First-principles data

SevenNet-0 (machine-learned potential) run on CaAl2O4 (P2_1/m, #11), -0.8% biaxial strain parallel to (001) (remark: without LO-TO splitting) finished: top optical phonon = 716 cm-1
GFN1-xTB (tight binding) run on ZrTi2Se6 (R-3) (remark: doubtful: it relaxed to a cell whose proportions differ from the given one's by over 8%; without LO-TO splitting) finished: top optical phonon = 246 cm-1
rVV10 run on N4S5 (P2_1, #4) (remark: without LO-TO splitting) finished: top optical phonon = 1416 cm-1
PET-OMat-S (machine-learned potential) run on TaPd2Ni (P4/mmm, #123), biaxially strained by -3.6% in the (001) plane, cell otherwise fixed (remark: without LO-TO splitting) finished: top optical phonon = 257 cm-1
r2SCAN+D3(BJ) run on Ac2SeSBr2 (P-4m2, #115), +0.5% biaxial strain parallel to (001) (remark: without LO-TO splitting) finished: top optical phonon = 216 cm-1
SevenNet-l3i5 (machine-learned potential) run on CaCuF6 (R-3, #148) (remark: without LO-TO splitting) finished: top optical phonon = 480 cm-1
r2SCAN meta-GGA run on orthorhombic perovskite YInO3, +1.5% biaxial strain parallel to (001) (remark: without LO-TO splitting) finished: top optical phonon = 618 cm-1; vs experimental value: unstrained YInO3 (P63cm): highest zone-centre phonon 611 cm⁻¹ (powder, 295 K, Raman)
HSE06 hybrid DFT run on B2 MnPd (Pm-3m), +5.4% shear strain between [110] and [001] (remark: not the ground state; without LO-TO splitting) finished: top optical phonon = 219 cm-1
DFT-LDA run on hexagonal YSi2 (remark: without LO-TO splitting) finished: top optical phonon = 424 cm-1
r2SCAN meta-GGA run on Ti4Al3 (P6/mmm, #191), +4.5% [1-100]/[0001] shear strain (remark: without LO-TO splitting) finished: top optical phonon = 502 cm-1
DFT (PBEsol) run on BiCuO2 (P6_3/mmc, #194), in the YCuO2 lattice (remark: without LO-TO splitting) finished: top optical phonon = 802 cm-1
PET-OMAD-S (machine-learned potential) run on Ga3Al2N3P2 (R3m, #160), in the Ga3Al2N3As2 lattice (remark: without LO-TO splitting) finished: top optical phonon = 662 cm-1
HISS run on CaMn2As2 (P-3m1, #164) (remark: not the ground state; without LO-TO splitting) finished: top optical phonon = 221 cm-1
PET-OMat-S (machine-learned potential) run on CuZr2Sb3 (P-4m2, #115) (remark: without LO-TO splitting) finished: top optical phonon = 195 cm-1
HSE06 hybrid DFT run on anti-CdI2-type Ta2C, +2.4% [11-20]/[1-100] shear strain (remark: without LO-TO splitting) finished: top optical phonon = 697 cm-1
r2SCAN meta-GGA run on beta-WB, +1.2% uniaxial strain parallel to [010] (remark: without LO-TO splitting) finished: top optical phonon = 688 cm-1
HSE06 hybrid DFT run on In2Al2N3As (Pmm2) (remark: without LO-TO splitting) finished: top optical phonon = 620 cm-1
PET-OMAD-S (machine-learned potential) run on In3BN2P2 (P-4m2, #115), -1.5% biaxial strain parallel to (001) (remark: without LO-TO splitting) finished: top optical phonon = 647 cm-1
SevenNet-0 (machine-learned potential) run on Ga2Al3N3P2 (R3m, #160), under an applied pressure of 2.5 GPa (remark: without LO-TO splitting) finished: top optical phonon = 693 cm-1
DFT-LDA run on PdRhIn2 (Fm-3m, #225) (remark: without LO-TO splitting) finished: top optical phonon = 166 cm-1
r2SCAN meta-GGA run on Rb2FCl (R-3m) (remark: without LO-TO splitting) finished: top optical phonon = 190 cm-1
r2SCAN+D3(BJ)-ATM run on BeCd2Se3 (P3m1) (remark: without LO-TO splitting) finished: top optical phonon = 552 cm-1
DFT (PBEsol) run on NiP2 (P2_1/c, #14) (remark: without LO-TO splitting) finished: top optical phonon = 493 cm-1
PET-OMat-S (machine-learned potential) run on BaEu4Na (P4/mmm) (remark: without LO-TO splitting) finished: top optical phonon = 127 cm-1
DFT (PBEsol) run on GaPbO3 (P-31m) (remark: without LO-TO splitting) finished: top optical phonon = 632 cm-1
r2SCAN meta-GGA run on Sr2AgMg (Amm2, #38) (remark: without LO-TO splitting) finished: top optical phonon = 202 cm-1
rVV10 run on BiSBr (P2_1/m, #11), -0.8% biaxial strain parallel to (100) (remark: without LO-TO splitting) finished: top optical phonon = 249 cm-1; vs experimental value: unstrained BiSBr (Pnma): highest zone-centre phonon 286.7 cm⁻¹ (Raman spectroscopy)
DFT (PBEsol) run on ordered GaSb0.5P0.5 (I-42d, #122) (remark: without LO-TO splitting) finished: top optical phonon = 353 cm-1
PET-OMat-S+D3(BJ) (machine-learned potential) run on In3AlS6 (Cm), at 4 GPa (remark: doubtful; without LO-TO splitting) finished: top optical phonon = 545 cm-1
DFT (PBEsol) run on Na3InP2 (Ibam, #72), -2% biaxial strain parallel to (001) (remark: without LO-TO splitting) finished: top optical phonon = 291 cm-1
r2SCAN meta-GGA run on Zr2N2Se (P6_3/mmc, #194), under an applied pressure of 4 GPa (remark: without LO-TO splitting) finished: top optical phonon = 655 cm-1
DFT (PBEsol) run on TaPt (Pmma) (remark: without LO-TO splitting) finished: top optical phonon = 181 cm-1